First-principles data

* Cs2Sn2O3 (space group Pmmn): r2SCAN+rVV10 volume 25.4 Å³/atom; vs observed: Cs2Sn2O3 (Pnma): volume 26.63 Å³/atom (diffraction)
* intermetallic LuPdPtSn (space group F-43m): r2SCAN volume 18.6 Å³/atom
* intermetallic Rh<sub>2</sub>Pd<sub>2</sub>Be<sub>3</sub>Al (space group P4/mmm): r2SCAN volume 11.6 Å³/atom
* Na<sub>2</sub>BaWO<sub>5</sub> (sodium barium tungsten oxide) (space group Imm2): r2SCAN volume 14.2 Å³/atom